Calculated properties

formula  space group  system  theory  remark  result  experiment
zinc-blende AlP  -  +1.2% uniaxial deformation along [110]  GFN1-xTB (tight binding)  -  volume 22 Å³/atom  -
rhombohedral BiFeO3  -  (0001) biaxial strain, ε = -1.5%  DFT-PBE  not the ground state  lattice constant a 5.487 Å; lattice constant c 14.00 Å; density 8.542 g/cm³; mean distance to the nearest neighbour 2.048 Å; shortest distance from Bi to its first shell of neighbours 2.363 Å; longest distance from Bi to its first shell of neighbours 2.457 Å  unstrained BiFeO3 (R3c): density = 8.38 g/cm³ (bulk); unstrained BiFeO3 (R3c): a = 5.58, c = 13.872 Å (295 K, diffraction)
C1 Si1  R-3m, rhombohedral  +1.6% uniaxial deformation along [11-20]  DFT-PBE  -  lowest optical phonon at the zone centre (negative if imaginary) 197.7 cm⁻¹  -
SmRuSi  P4/nmm  +1.6% biaxial strain in the (001) plane  DFT-PBEsol  -  density of states within about 0.2 eV of the Fermi level 3.666 states/eV per atom; spin polarisation near the Fermi level 91.97 %; largest spin moment on one atom 5.496 μB; energy relative to the unstrained cell 5.897 meV/atom; mean in-plane stress, positive in tension 3.223 GPa  -
Sn2Ge3  Cm  -  GFN1-xTB (tight binding)  -  lowest optical phonon at the zone centre (negative if imaginary) 39.12 cm⁻¹  -
sphalerite-type CdTe  -  -0.5% uniaxial deformation along [001]  SCAN  -  energy relative to the unstrained cell 0.098 meV/atom; uniaxial stress, positive in tension -0.125 GPa  -
Cd2 Mg1 O6 Zn3  P3m1, trigonal  +2% biaxial strain in (0001), no Poisson relaxation  PBE+D3(BJ)  -  hole mass (harmonic mean over directions) 0.473 m_e  -
Cu1 Fe1 O4  Amm2, orthorhombic  -  rev-vdW-DF2  -  volume 10 Å³/atom  -
GeC3O8  C2  -  DFT (r2SCAN)  -  volume 9 Å³/atom  -
Cs2NaAlCl6  Fm-3m  -  optB88-vdW  -  volume 27 Å³/atom  -
Hf2 Se8 Sn1 Zr1  R3m, rhombohedral  -  DFT (r2SCAN)  doubtful: it includes the strain energy of another functional's geometry  energy of formation -0.9 eV/atom  -
trigonal YOF  -  (0001) biaxial strain, ε = +1.2%  DFT-PBE  -  hole mass (harmonic mean over directions) 2.586 m_e  -
Ba2ZrTiO6  P4/mmm  -  RPBE  doubtful  hole mass (harmonic mean over directions) 1.249 m_e  -
Pd2 Sn2 Ti1 Zr1  P-4m2, tetragonal  at 6 GPa  GW (G0W0@PBE)  -  computed smallest direct gap 0.618 eV  -
Mn6NiAlC2  P4/mmm  -  DFT-PBEsol  -  energy of formation -0.1 eV/atom  -
Mo2 Ni1  Fm-3m, cubic  -  PET-OMat-S (machine-learned potential)  without LO-TO splitting  top optical phonon 194 cm-1  -
O4 Sc1 Ta1  I41/a, tetragonal  -  MACE-MPA-0 (machine-learned potential)  -  energy of formation -3.3 eV/atom  -
Cd1 Cl4 Mg1  -  2D sheet  DFT-PBE  -  mean distance to the nearest neighbour 2.559 Å; height between the outermost atoms 2.856 Å; lattice constant a 3.769 Å; lattice constant b 6.572 Å; mean distance from the Cd site to its 6 nearest neighbours 2.654 Å  -
Ru3 Ta1  Pm-3m, cubic  +1.5% uniaxial deformation along [110]  DFT (LDA)  -  density of states within about 0.2 eV of the Fermi level 1.074 states/eV per atom; mean Fermi velocity 4.976 10⁵ m/s  -
Al1 B1 N2  P-6m2, hexagonal  -  DFT (LDA)  -  volume 10 Å³/atom  -
Ga2 In3 P5  I-4m2, tetragonal  -1.2% uniaxial deformation along [100]  GFN1-xTB (tight binding)  -  volume 24 Å³/atom  -
O2 Pb1 Se1 Sn1  I4mm, tetragonal  keeping the PbSnO2S lattice  DFT-PBE  -  density of states within about 0.2 eV of the Fermi level 0.430 states/eV per atom  -
Ba2 Bi1 O6 Sc1  P4/mmm, tetragonal  -  DFT-PBE  -  energy of formation -2.4 eV/atom  -
N3 Ru2 Ta4  C2/m, monoclinic  (001) biaxial strain, ε = +1.5%  DFT-PBEsol  -  volume 13 Å³/atom  -
Au1 Cl3 Cu2  P3m1, trigonal  -  PET-OMAD-S (machine-learned potential)  -  energy of formation -0.2 eV/atom  -
PbWSe4  P2/m  -  vdW-DF-cx  -  energy of formation -0.2 eV/atom  -
Re1 S1 Se3 W1  P3m1, trigonal  -  PBE+D3(BJ)  -  density of states within about 0.2 eV of the Fermi level 0.473 states/eV per atom  -
CaPbZr2O6  P4/mmm  -  DFT-PBE  -  hole mass (harmonic mean over directions) 0.509 m_e  -
PdSb  P63/mmc  started as wurtzite  MACE-MPA-0 (machine-learned potential)  -  energy relative to the P63/mmc structure 239.7 meV/atom  -
As1 P1 Si2  -  2D sheet, in-plane εxx = εyy = +2%  HSE06@PBE  -  computed smallest direct gap 2.415 eV  -
La2 Lu1 O6 Y1  Pm, monoclinic  -  DFT (r2SCAN)  doubtful: it includes the strain energy of another functional's geometry  energy of formation -3.8 eV/atom  -
M-YTaO4  C2/c, monoclinic  -  DFT-PBE  doubtful: it includes the strain energy of another functional's geometry  energy relative to the P2/c structure 3.99 meV/atom  -